PBEsol predicts that HfO6SnSr2 (I4/m, tetragonal) (ε_biax = -1% in the (001) plane) has a volume of 13 A^3/atom.
MACE-MPA-0 (machine-learned potential) gives ScPb2NbO6 (Pmm2) (+1.6% uniaxial strain along [010]) a total energy per atom referenced to zero strain of 1.654 meV atom⁻¹ and a stress along the uniaxial loading direction (positive for tension) of 2.292 GPa.
CHGNet 0.3.0 (machine-learned potential) predicts that In (Im-3m) has a volume of 28 A^3/atom. In the lab, In (I4/mmm) shows a volume of 26.02 Å³/atom (diffraction).
PBE+D3(BJ) predicts that In2S6Zn3 (P3m1, trigonal) (ε_biax = +3.6% in the (0001) plane) has a calculated smallest direct gap of 0.422 eV. When unstrained In2S6Zn3 (P3m1) is measured, the band gap is 2.8 eV (optical absorption).
PBEsol gives ordered Sc0.5In0.5N (C2/m, monoclinic) (ε_biax = -2.25% in the (001) plane) (remark: without LO-TO splitting) a highest-frequency Γ mode without LO–TO splitting of 609 cm^-1.
PBEsol gives BiS (Fm-3m, cubic) an electronic DOS in a window of about ±0.2 eV centered on the Fermi energy of 0.743 states/eV per atom and a mean Fermi velocity ⟨v_F⟩ of 8.612 10⁵ m/s.
PBEsol predicts that L12 LaPd3 (Pm-3m, cubic) (remark: doubtful) has an electronic DOS in a window of about ±0.2 eV centered on the Fermi energy of 0.240 states/eV per atom and a mean Fermi velocity ⟨v_F⟩ of 7.320 10⁵ m/s.
PBEsol+D3(BJ) predicts that trigonal Se (P3221, trigonal) has an electron band mass of 0.09 m_e.
PBE gives ordered Mg0.25Zn0.75Te (Cm, monoclinic) a volume of 31 A^3/atom.
PBEsol predicts that NbO8Zr3 (R-3m, rhombohedral) (pressure: 2.5 GPa) has a volume of 11 A^3/atom.
MACE-MPA-0 (machine-learned potential) gives BiH2INa2 (Pm, monoclinic) (remark: doubtful: it relaxed to a cell whose proportions differ from the given one's by over 8%) an enthalpy of formation of -0.4 eV atom⁻¹.
PBEsol gives a two-dimensional (2D) nanosheet of ordered Mo0.5W0.5Te2 an ionization energy of 4.9 eV.
PBE predicts that AsIMg2 (P3m1, trigonal) (ε_biax = -1.5% in the (10-10) plane) has a volume of 27 A^3/atom.
r²SCAN gives ordered Hg0.5Zn0.5S (Cm, monoclinic) (uniaxial strain ε = -1.5% along [010]) an a-axis lattice constant of 14.83 Å, a lattice parameter b of 3.908 Å, a cell length c of 9.669 Å, a mass per unit volume of 6.084 g cm⁻³, a ⟨d_NN⟩ of 2.409 Å and a shortest Hg nearest-neighbour distance of 2.511 Å.
WC gives CoTi (Pm-3m, cubic) (pressure: 4 GPa) (remark: doubtful) a magnetic moment of 0.3 Bohr magnetons per atom.
r²SCAN gives ilmenite-type MnGeO3 (R-3) (-1.2% uniaxial strain along [0001]) a max. atomic spin moment m_s of 4.505 μ_B, a total energy per atom referenced to zero strain of 1.057 meV atom⁻¹ and a stress along the uniaxial loading direction (positive for tension) of -2.498 GPa. Measurements on MnGeO3 (R-3) find an ordered moment of 4.6 μB (for Mn, at 4.2 K, by neutron diffraction, on a powder).